half-Heusler TiPtSn | GAM | calculated band gap 0.5 eV
ordered Hf$_{0.5}$Zr$_{0.5}$O$_{2}$ (space group #31) | HSE06 | calculated band gap 4.7 eV
Na2CdSnSe4 (space group I-4), on the lattice of Na2CdSnS4 | HSE06 | calculated band gap 2.6 eV
K2Mg2Si2O7 (space group P-31m), at 3 GPa | HSE06 | calculated band gap 7.2 eV
FeSi-type PdAl, -1% biaxial strain in the (001) plane | MS1 | calculated band gap 0.0 eV
Li2O (space group Pnma), -2.4% biaxial strain in the (001) plane | HSE06 | calculated band gap 7.8 eV; vs experiment: unstrained Li2O (Fm-3m): band gap = 8.0 eV (single crystal)
RaSnCl3F3 (space group P1) | HSEsol | calculated band gap 4.9 eV
B2PSb (space group R3m), +1.5% biaxial strain in the (0001) plane | GLLB-SC | calculated band gap 0.8 eV
SbSI (space group P3m1) | HSE06+D3 | calculated band gap 2.1 eV; vs experiment: SbSI (phase not stated): band gap = 2.0 eV (approximate value)
MnFe3 (space group Pm-3m) | r2SCAN (remark: doubtful) | calculated band gap 0.0 eV
Sc$_{7}$InO$_{12}$ (space group #6) | evGW0@r2SCAN | calculated band gap 4.8 eV
ZnHg4Se2Te3 (space group I-4m2), on the lattice of CdHg4Se2Te3 | HISS | calculated band gap 0.4 eV
Ag$_{4}$LiI$_{5}$ (space group #166) | HSE06 | calculated band gap 2.2 eV
WRe$_{2}$S$_{5}$Te (space group #8) | HSE06+D3(BJ) (remark: doubtful) | calculated band gap 0.4 eV
Zr$_{3}$Nb$_{3}$N$_{4}$ (space group #155), on the lattice of Zr3Mo3N4 | HSE06 | calculated band gap 0.0 eV
B2 RuAl (space group Pm-3m), +4.5% shear strain between [001] and [110] | LAK | calculated band gap 0.0 eV; vs experiment: unstrained RuAl (Pm-3m): band gap = 0 eV (metallic, no gap)
BaAgP (space group Cmcm) | r2SCAN | calculated band gap 0.4 eV
rock salt zinc(II) oxide, -0.5% uniaxial strain along [001] | LDA | calculated band gap 1.1 eV; vs experiment: unstrained ZnO (phase not stated): band gap = 3.4 eV (bulk, experimental value)
SrCr2C2 (space group I4/mmm), -1% biaxial strain in the (001) plane | HSE06 | calculated band gap 0.0 eV
Mg2CdO3 (space group Immm) | MN12-SX | calculated band gap 3.5 eV
KInCl$_{3}$ (space group #146), -0.5% biaxial strain in the (0001) plane | HSEsol | calculated band gap 2.9 eV
NaLaVO$_{4}$ (space group #129) | HSE12 (remark: not the ground state) | calculated band gap 3.3 eV
PbCdSTe (space group #8), on the lattice of PbGeSTe | HSE06 (remark: doubtful: the k-points may have missed a band edge, or a crossing of bands) | calculated band gap 0.5 eV
Ba$_{2}$SeS$_{2}$ (space group #12) | M06-2X | calculated band gap 4.5 eV